Simulation summary

## Si2CN4 (Aea2), +2.4% uniaxial strain along [100]
HSE results
calculated band gap: 5.74 eV

## ZnCd₃STe₃ (R3m)
HSEsol results
calculated band gap: 1.02 eV

## B3 magnesium telluride, uniaxially strained by -2.4% along [001]
r²SCAN results
calculated band gap: 3.06 eV
lab value: unstrained MgTe (F-43m): band gap 3.5 eV (quoted in the Experimental column of Table 1)

## ScGd₃O (Pm3̄m), +1.2% (001) biaxial strain
r²SCAN results
remark: not the ground state
calculated band gap: 0.00 eV

## Tl2AsBi (I-42d)
LDA results
calculated band gap: 0.00 eV

## InGaAl2SbAs3 (Cm)
GGA-PBEsol results
calculated band gap: 0.00 eV

## MoZrSi₄C₆ (Pmm2)
MS1 results
calculated band gap: 0.00 eV

## Ti₂Ba₃O₇ (I4/mmm)
GW (G₀W₀@r²SCAN) results
calculated band gap: 3.59 eV

## cadmium germanium nitride (I4̄2d), +1.6% (001) biaxial strain
LDA results
calculated band gap: 0.84 eV

## CaZnAuAl (Cmc21)
HSE results
calculated band gap: 0.00 eV

## rock-salt titanium nitride, -2% (111) biaxial strain
HSE results
calculated band gap: 0.00 eV
lab value: unstrained TiN (rock-salt (B1), Fm-3m): band gap 0 eV (a metal, no gap)

## HgYCsF₆ (P312), uniaxially strained by +1% along [0001]
HSE results
calculated band gap: 5.43 eV